Calculated properties

With MACE-MPA-0 (machine-learned potential), we obtain for the barium cadmium mercury telluride Ba2CdHgTe4 (Pmn21) a formation energy of -1.0 eV/atom.

Calculations on NiIn3 (Immm) with PBEsol yield a density of states within about 0.2 eV of the Fermi level of 0.447 states/eV per atom.

With PBEsol, we obtain for CsBaI3 (Pnma) (-2.25% uniaxial strain along [001], other dimensions held) a computed smallest direct gap of 3.564 eV.

Calculations on Cd3HgS3Se (P3m1) with PET-OMat-S (machine-learned potential) yield a lowest optical phonon at the zone centre (negative if imaginary) of 26.16 cm⁻¹.

In the lab, SiC (F-43m) shows a formation enthalpy of -0.379 eV per atom (give or take 0.033, at 298 K). Calculations on 2H-SiC (P63mc) (started as wurtzite) with optB86b-vdW (remark: doubtful: it includes the strain energy of another functional's geometry) yield a formation energy of -0.3 eV/atom.

Calculations on GaBaBO3H2 (P63/m) with SevenNet-l3i5+D3(BJ) (machine-learned potential) yield a volume of 12 Å³/atom.

Calculations on a 2D form of tin(IV) selenide (SnSe2) (biaxially strained in plane by +3%) with MACE-MPA-0 (machine-learned potential) (remark: without LO-TO splitting) yield a highest zone-center phonon of 206 cm-1.

With PET-MAD-S 1.6+D3(BJ) (machine-learned potential), we obtain for the yttrium indium nitride YInN2 (R-3m) a volume of 13 Å³/atom.

Calculations on the chromium zinc tin carbide Cr4ZnSnC2 (P-6m2) with SevenNet-l3i5 (machine-learned potential) yield a volume of 12 Å³/atom.

As measured, GaMn3 (I4/mmm) has an ordered moment of 3.29 μB (D0_22, for Mn, 2b site, total magnitude, tilted 21 deg from c-axis, neutron diffraction). With PBEsol, we obtain for D022 GaMn3 a density of states within about 0.2 eV of the Fermi level of 0.869 states/eV per atom, a mean Fermi velocity of 2.789 10⁵ m/s, a spin polarisation near the Fermi level of -48.98 % and a largest spin moment on one atom of 2.496 μB.

Calculations on GeSi5N8 (Pm) (+3% biaxial strain in the (001) plane, other dimensions held) with PBEsol yield a hole mass (harmonic mean over directions) of 1.058 m_e, an energy relative to the unstrained cell of 31.13 meV/atom and a mean in-plane stress, positive in tension of 14.73 GPa.

With PBE, we obtain for In2GaAlO6 (R3) (-0.8% biaxial strain in the (0001) plane) a strain normal to the (0001) plane of 0.668 %.

With PET-OMat-S (machine-learned potential), we obtain for the titanium tantalum niobium nitride TiTaNb5N7 (I4mm) a formation energy of -1.1 eV/atom.

With r2SCAN, we obtain for the hafnium zirconium sulfide HfZrS4 (P2/m) (shear strain of +4.5% between the [010] and [100] directions) a computed smallest direct gap of 1.196 eV.

Calculations on CrNbS2O10 (P4) with AM05 yield a magnetic moment of 0.2 μB/atom.

Calculations on Ba2ZrTiO6 (P4/mmm) (started as Pmm2) with SevenNet-l3i5+D3(BJ) (machine-learned potential) yield an energy relative to the P4/mmm structure of 0.00 meV/atom.